Formula  Symmetry  Theory  Volume [Å3/atom]  measured
Ti3BeBO  Cmcm, no. 63  DFT-PBE  11.0  -
KScF4  P4/mmm, no. 123  DFT-r2SCAN  17.8  KScF4 (C2/m): volume = 16.71 Å³/atom (293 K, diffraction)
K2TiSe3  Cmc21  DFT-r2SCAN  30.2  -
CaAuSb  P6_3/mmc, no. 194  DFT-r2SCAN  25.6  volume = 23.85 Å³/atom (diffraction)
CrPSe2S  Fdd2, no. 43  DFT-PBE  22.3  -
SnNb3S6  P-6m2, no. 187  DFT-r2SCAN  20.6  -
Heusler Ni2TaGa  -  DFT-PBE  13.4  volume = 13.05 Å³/atom (diffraction)
CaCdB2O5  P1, no. 1  r²SCANh  11.5  -
CaLuY3Si3O13  P6_3, no. 173  DFT-r2SCAN  12.2  -
SnO  P-43m, no. 215  DFT-PBE  25.0  SnO (P4/nmm): volume = 18.13 Å³/atom (296 K, diffraction)
Bi2Cu7S7  R3m, no. 160  DFT-r2SCAN  18.6  -
KSrP  P6_3/mmc, no. 194  DFT-r2SCAN  29.2  -